* RuPSe in P21/c: r2SCAN meta-GGA energy liberated on incorporation of O2 4.95 eV per molecule, first-step gravimetric O2 capacity 19.5 %
* Pd2O3 in R-3c: r2SCAN meta-GGA mean atomic volume 11.4 Å³ per atom
* Tl2AgTaS4 in Fddd: r2SCAN+rVV10 mean atomic volume 26.7 Å³ per atom [experiment: Tl2AgTaS4 (P21/c): volume 25.83 Å³/atom (diffraction)]
* triclinic GeSbH4Cl3 in P1, No. 1: r2SCAN+D4 mean atomic volume 19.1 Å³ per atom